Calculated properties

1. CrPd2 (Cmcm): r²SCAN (remark: not the ground state) volumetric mass density 9.789 g/cm^3, average nearest-neighbor distance ⟨d_NN⟩ 2.670 Å, a-axis length 3.729 Å, cell length b 11.89 Å, length of lattice vector c 4.054 Å, average nearest-neighbor distance at the 12-coordinate Pd site 2.769 Å
2. scheelite LuVO4, +2% [110] uniaxial strain: PET-MAD-S 1.6 (machine-learned potential) volume 11.4 A^3/atom; vs measured: unstrained LuVO4 (I41/amd): volume = 12.80 Å³/atom (298 K, diffraction)
3. CsNa2PO4 (I-42m), on the lattice of CsNa2VO4: PET-MAD-S 1.6 (machine-learned potential) compression modulus 35 GPa
4. YSc2InN4 (P2/m): PBEsol (remark: doubtful) static ε_r 53.1
5. NaZnI3 (C2/m): evGW0@r2SCAN E_onset (α = 10 μm⁻¹) 4.989 eV, reflectivity R(λ = 589 nm) 10.70 %, index of refraction at 589 nm 1.972, extinction coefficient at 589 nm 0.000, index of refraction at 193 nm 2.468, extinction coefficient at 193 nm 0.685
6. VNiGe (P4/nmm): r²SCAN formation enthalpy -0.30 eV per atom
7. MnBGe (P2_1/m): PET-OMat-S (machine-learned potential) formation enthalpy -0.08 eV per atom
8. Al5Ga3N4As4 (Cm): TASK DOS near E_F (about ±0.4 eV) 0.084 states/eV per atom
9. MgTe (F-43m), at 4.5 GPa: r²SCAN computed minimum direct energy gap 3.591 eV; vs measured: MgTe (F-43m) at ambient pressure: band gap = 3.5 eV (quoted in the Experimental column of Table 1)
10. Pb2CdSnSe4 (R-3m): PBEsol volume 26.3 A^3/atom
11. RbHgBr3 (Pm-3m): optB86b-vdW DOS near E_F (about ±0.2 eV) 0.181 states/eV per atom
12. CoIn2 (Fddd): HSE12s volume 17.8 A^3/atom; vs measured: volume = 18.46 Å³/atom (diffraction)
13. FrK2AgAu2Sb2 (C2/m): r2SCAN+SOC (remark: doubtful) harmonic average of the effective mass of holes over crystal directions 0.427 m0
14. Cd6SSe4Te (P3m1): LDA (remark: doubtful: it includes the strain energy of another functional's geometry) formation enthalpy -0.49 eV per atom
15. TiNbMo14 (Cmmm), +3% [001] uniaxial strain: PET-MAD-S 1.6 (machine-learned potential) E(ε) − E(0) 10.06 meV per atom, uniaxial stress σ (positive in tension) 6.868 GPa
16. Ag3TlZrS4 (P-43m), biaxial ε_∥ = -1%, (001) plane: HSE06 volume 27.6 A^3/atom